DFT results

According to GW (G0W0@PBE), Mo2SSe2Te (P3m1) (remark: doubtful) has a theoretical band-gap energy of 0.82 eV.
At the HSE06 level, ZnSiCl6 (P-3) (remark: doubtful: it includes the strain energy of another functional's geometry) shows a configurational energy (R-3 ordering taken as zero) of -31.93 meV atom⁻¹.
In experiments on TaO2 (P42/mnm), the band gap is 0.3 eV (film, spectroscopic ellipsometry). At the HSE06+D3(BJ) level, tantalum dioxide (P6_3/mmc) shows a theoretical band-gap energy of 0.00 eV.
At the PBEsol level, OsRuB4 (Pmm2) (+1% biaxial strain in the (001) plane) shows an electronic density of states near the Fermi level (within about 0.2 eV) of 0.215 states/eV per atom, a strain energy per atom of 3.670 meV atom⁻¹ and an average in-plane stress (tensile positive) of 6.473 GPa.
At the r2SCAN level, MnPb (P2_13) (remark: doubtful: it includes the strain energy of another functional's geometry) shows a formation energy per atom of 0.31 eV atom⁻¹.
According to PBE+D3(BJ), InTaS2Se2 (Pm) (-0.5% biaxial strain in the (100) plane) has a longest Ta–X distance (X = first-shell neighbor) of 2.688 Å and a lattice strain Δd/d0 of the (100) planes of 0.174 %.
At the r2SCAN level, KNaNiF4 (Fmm2) (biaxial ε∥ = -1.5%, (001) plane) shows a longest K–X distance (X = first-shell neighbor) of 2.755 Å and a lattice strain Δd/d0 of the (001) planes of 0.967 %.
At the PBE level, zirconium germanate (P4/nbm) shows a theoretical band-gap energy of 3.54 eV.
At the r2SCAN level, Y3InGa3AlN8 (Pm) (+1% uniaxial strain along [001]) shows a theoretical band-gap energy of 1.44 eV.
Experimentally, HfO2 (P21/c) has a volume of 11.53 Å³/atom (diffraction). According to PET-OMat-S (machine-learned potential), rutile HfO2 (P42/mnm) has a volume per atom of 12.7 Å³/atom.
At the PBEsol level, ordered Cd1.5Hg1.5P2 (P-42m) (remark: doubtful: it includes the strain energy of another functional's geometry) shows a formation energy per atom of 0.30 eV atom⁻¹.
According to PET-OMat-S (machine-learned potential), La2ScAlO6 (R-3) (biaxial ε∥ = +1%, (0001) plane) has a strain energy per atom of 2.689 meV atom⁻¹ and an average in-plane stress (tensile positive) of 3.440 GPa.
When Al2Cu (khatyrkite, I4/mcm) is measured, the density is 4.42 g/cm³ (calculated from X-ray cell, natural crystal with minor Zn). According to PBEsol, fluorite-type Al2Cu has an a-axis length of 5.730 Å, a density of 4.150 g/cm³ and a nearest-neighbor distance averaged over all atoms of 2.481 Å.
At the r²SCAN+rVV10 level, CrB4 (Pnnm) shows an electronic density of states near the Fermi level (within about 0.4 eV) of 0.107 states/eV per atom.
According to PET-MAD-S 1.6 (machine-learned potential), SnPb2C3 (Imm2) has a polycrystalline shear modulus in the Voigt-Reuss-Hill approximation of 63.62 GPa, a Young's modulus (Voigt–Reuss–Hill average) of 156.4 GPa, a νH of 0.229, an isotropic aggregate VP of 4.530 km s⁻¹, a transverse elastic wave velocity in the polycrystal of 2.685 km s⁻¹ and a θD from elastic constants of 338.8 K.
At the r2SCAN level, ZnHgSSe (P3m1) (under 1.5 GPa) shows a volume per atom of 23.8 Å³/atom.
According to PBEsol+D3(BJ), ordered CdSe0.25Te0.75 (P-4m2) has a theoretical band-gap energy of 0.51 eV.
According to r²SCAN+rVV10, ordered GeS0.25Te0.75 (Pm) (biaxial ε∥ = +1.5%, (010) plane) has a longest S–X distance (X = first-shell neighbor) of 2.544 Å and a lattice strain Δd/d0 of the (010) planes of -0.712 %.
At the rev-vdW-DF2 level, ordered Hf0.5Zr0.5N (P4/mmm) (under uniaxial strain of -2% in the [100] direction) shows a volume per atom of 11.7 Å³/atom.
According to MACE-MPA-0 (machine-learned potential), Hf3SiGe2O12 (P2) has a formation energy per atom of -2.81 eV atom⁻¹.
According to PBE+U, Cs4CoGe2O7 (P-1) has a formation energy per atom of -1.94 eV atom⁻¹.
At the PW91 level, Al3P2As (P3m1) (biaxial ε∥ = -2.4%, (0001) plane) shows a volume per atom of 20.9 Å³/atom.
According to rev-vdW-DF2, Al2Ge2Se2S3 (P3m1) has a formation energy per atom of -0.67 eV atom⁻¹.
Experiment gives YTaO4 (P2/c) a = 5.109, c = 5.296 Å (powder, synchrotron X-ray diffraction, on the paper's own axes). Experiment gives YTaO4 (M' monoclinic, P2/c) a density of 7.55 g/cm³ (lightly doped phosphor). According to PBE, M'-yttrium tantalate (P2/c) has a density of 7.335 g/cm³, a nearest-neighbor distance averaged over all atoms of 1.991 Å, an a-axis length of 5.148 Å, a cell parameter along the b axis of 5.539 Å, a lattice parameter c of 5.335 Å and a β (conventional cell) of 96.46 degrees.